Simulation summary

r2SCAN predicts that a tetragonal triiron boride(100) slab [I-4] has a surface energy γ of 2.63 J/m2.
r2SCAN+rVV10 predicts that KAgSn [Pnma] has a V/N of 26.9 A^3/atom.
r2SCAN predicts that Mo3Ir [Pm-3n] has a G-modulus of 120 GPa and a Young's modulus (Y) of 317 GPa.
r2SCAN predicts that the (001) surface of HfGeTe [P4/nmm] has a surface energy γ of 0.06 J/m2.
r2SCAN gives Ag18Bi5WSe18 [P1] a V/N of 24.5 A^3/atom.
r2SCAN predicts that Lu<sub>3</sub>Sb<sub>5</sub>O<sub>12</sub> [I-43m] has a heat of formation of -2.38 eV per atom.
r2SCAN gives Sr3In2UO9 [P21/c] a net spin moment of 0.00 μB/atom.
r2SCAN gives In2TeS5 [P1] a net spin moment of 0.00 μB/atom.
r2SCAN predicts that SrZn<sub>4</sub>Ge<sub>3</sub> [P4/mmm] has a K<sub>0</sub> of 67 GPa.
r2SCANh predicts that Ba<sub>7</sub>ZnSn<sub>12</sub>O<sub>32</sub> [Cm] has a V/N of 16.1 A^3/atom.
r2SCAN gives BaZrTe<sub>3</sub> [Pnma] a K<sub>0</sub> of 35 GPa.
r2SCAN predicts that Sc<sub>3</sub>Sb<sub>2</sub>Te [I4/mmm] has a net spin moment of 0.00 μB/atom.
r2SCAN+rVV10 gives Mg<sub>2</sub>CdZn<sub>2</sub>Se<sub>5</sub> [Imm2] a degree of flatness of the equilibrium particle shape of 1.05.
r2SCAN gives the (110) surface of Ir2BeAl [Fm-3m] a work function φ of 5.00 eV.
r2SCAN+rVV10 predicts that CaNi<sub>3</sub>Ga<sub>2</sub> [P6/mmm] has a G-modulus of 66 GPa and a Young's modulus (Y) of 168 GPa.
r2SCAN predicts that the (111) surface of Au2Al [Pnma] has a surface energy γ of 0.93 J/m2.
HSE06 gives Mg<sub>4</sub>HgS<sub>5</sub> [Cmc2<sub>1</sub>] a theoretical band gap E<sub>g</sub> of 3.00 eV.
When RbC4N5 (P21/c) is measured, the volume is 16.81 Å³/atom (100 K, diffraction). r2SCAN gives RbC4N5 [P21/c] a V/N of 17.3 A^3/atom.
HSE06 gives Li<sub>3</sub>CuFe<sub>2</sub>O<sub>6</sub> [C2/m] a theoretical lowest direct bandgap of 2.11 eV.
HSE06 predicts that Cs<sub>2</sub>Mg<sub>3</sub>SnP<sub>4</sub> [P-3m1] has a theoretical band gap E<sub>g</sub> of 1.32 eV.
r2SCAN predicts that β-gallium(II) sulfide has a G-modulus of 16 GPa and a Young's modulus (Y) of 39 GPa.
r2SCAN+rVV10 predicts that Tl<sub>2</sub>GeTe<sub>5</sub> [P4/mbm] has a heat of formation of -0.19 eV per atom.
HSE06 gives BaSrGdNbO6 [P21] a theoretical band gap E<sub>g</sub> of 4.63 eV.
r2SCAN gives YPd2Al [Fm-3m] a net spin moment of 0.00 μB/atom.